DFT results

Formula, Space group, Case, Functional, Mean atomic volume [Å³ per atom], experimental value
orthorhombic Ba₂FeNbO₆, "Cmmm, no. 65", -, r2SCAN+U, 13.5, -
V4Ni2N, Fd-3m, -, r2SCAN meta-GGA, 11.2, -
Ca7Se6Cl2, Fm-3m, -, r2SCAN+rVV10, 26.4, -
cubic Li₃PSe₄, "I4̄3m, no. 217", -, HSEsol, 20.1, -
hexagonal RbCrF₃, "P6̄2m, no. 189", -, r2SCAN+U, 17.9, -
Na11HgMo4F22, P1, -, r2SCAN+U, 14.7, -
tetragonal PtI₂, "I4₁/a, no. 88", -, HSE06+D3, 30.3, -
monoclinic Rb₂PoBr₆, "C2/m, no. 12", without spin polarization, r2SCAN+rVV10, 35.1, -
rhombohedral CaPb(CO₃)₂, "R3̄, no. 148", -, r2SCAN+rVV10, 13.2, -
orthorhombic Ta₃MnNi₂Si₃, "Amm2, no. 38", -, r2SCAN meta-GGA, 13.6, -
monoclinic Fe₃Si₂, "C2/m, no. 12", -, r2SCAN meta-GGA, 10.4, -
tetragonal V₁₁Rh₅, "P4̄m2, no. 115", -, r2SCAN meta-GGA, 13.4, -
H2IClO5, Cm, -, r2SCAN+D4, 14.8, -
tetragonal Cs₃Ca₂Br₇, "I4/mmm, no. 139", -, r2SCAN0, 39.5, -
orthorhombic KAlP₂S₆, "Fdd2, no. 43", -, r2SCAN meta-GGA, 26.1, -
monoclinic CoMnO₃(OH), "P2₁, no. 4", -, r2SCAN meta-GGA, 7.8, -
tetragonal LaInH, "P4/mmm, no. 123", -, r2SCAN meta-GGA, 20.4, -
trigonal CaBe₂Al₂P₄, "P3̄m1, no. 164", -, r2SCAN meta-GGA, 18.1, -
tetragonal Ba₂TiSi₂O₇Te, "P4bm, no. 100", -, r2SCAN+U, 16.1, -
Ca2MnTiO6, P21/c, -, GGA-PBE, 10.9, -
Nb6C3Te5, Cm, -, GGA-PBE, 22.0, -
cubic Ti₂OsSi, "F4̄3m, no. 216", -, GGA-PBE, 14.5, -
cubic Ba₃MgS₄, "I4̄3m, no. 217", -, r2SCAN meta-GGA, 27.3, -
cubic CsAg₃TiO₄, "P4̄3m, no. 215", -, r2SCAN+rVV10, 20.2, -
cubic KSbO₃, "Fd3̄m, no. 227", -, r2SCAN meta-GGA, 14.4, KSbO3 (R-3): volume 15.11 Å³/atom (diffraction)
BeTe2, P-421m, -, rev-vdW-DF2, 27.9, -
M-fergusonite LuNbO₄, -, -, r2SCAN meta-GGA, 11.9, -
rhombohedral Ca₂Mn₃Nb₂O₁₂, "R3, no. 146", -, r2SCAN meta-GGA, 11.9, -
tetragonal CsTlSr₂Cl₆, "I4/mmm, no. 139", -, r2SCAN meta-GGA, 29.7, -
triclinic NaTl₂Fe₃O₆, "P1, no. 1", -, r2SCAN meta-GGA, 17.2, -
tetragonal KAuSe₂, "P4/mbm, no. 127", -, optB86b-vdW, 27.1, volume 27.16 Å³/atom (diffraction)
monoclinic Cd₃MnTe₂Se₂, "C2, no. 5", -, r2SCAN meta-GGA, 30.9, -